Calculated properties

[DFT (r2SCAN)] InAuNiSn [P3m1], +1.5% biaxial strain in the (11-20) plane, other dimensions held: EPC constant λ = 0.450, electron mean free path λ (300 K) = 9.907 nm
[DFT (r2SCAN)] Sc2ZnGa [Fm-3m]: EPC constant λ = 0.203, electron mean free path λ (300 K) = 7.335 nm
[DFT (r2SCAN)] Ti2NbMo5 [C2/m]: EPC constant λ = 0.630, electron mean free path λ (300 K) = 5.294 nm
[DFT (PBEsol)] MnP-type nickel monosilicide [Pnma], -3% uniaxial strain along [001]: EPC constant λ = 0.192, electron mean free path λ (300 K) = 17.01 nm
[DFT (r2SCAN)] HfZrC [Pmn2_1]: EPC constant λ = 0.385, electron mean free path λ (300 K) = 4.817 nm
[DFT (PBEsol)] TiRu [Cmmm]: EPC constant λ = 0.496, electron mean free path λ (300 K) = 6.378 nm
[DFT (r2SCAN)] TaNb2Mo3 [Amm2]: EPC constant λ = 0.345, electron mean free path λ (300 K) = 11.63 nm
[DFT (r2SCAN)] Sc3Ir2Cu [Cmmm]: EPC constant λ = 0.299, electron mean free path λ (300 K) = 10.49 nm
[DFT (r2SCAN)] Ti2MoSi6 [C222]: EPC constant λ = 0.244, electron mean free path λ (300 K) = 14.50 nm
[DFT (r2SCAN)] SrCuIn [C2/m], on the lattice of SrAgIn: EPC constant λ = 0.619, electron mean free path λ (300 K) = 4.630 nm
[DFT (r2SCAN)] Ag7Al [Fm-3m]: EPC constant λ = 0.235, electron mean free path λ (300 K) = 23.89 nm
[DFT (PBEsol)] TiCu2Zn [Fm-3m]: EPC constant λ = 0.242, electron mean free path λ (300 K) = 8.076 nm
[DFT (PBEsol)] Mo3Nb [Cmcm], on the lattice of Ta3Nb: EPC constant λ = 0.307, electron mean free path λ (300 K) = 13.76 nm
[DFT (r2SCAN)] La2Ir [Pnnm]: EPC constant λ = 0.595, electron mean free path λ (300 K) = 3.342 nm
[DFT (PBEsol)] ScCuIn [F-43m] (remark: doubtful: two programs disagree under PBEsol): EPC constant λ = 0.606
[DFT (PBEsol)] MnP-type tungsten phosphide, +1% uniaxial strain along [100]: EPC constant λ = 0.437, electron mean free path λ (300 K) = 4.885 nm [experiment: unstrained WP (Pnma): electron–phonon coupling constant 0.453 (single crystal, by McMillan's formula, McMillan formula)]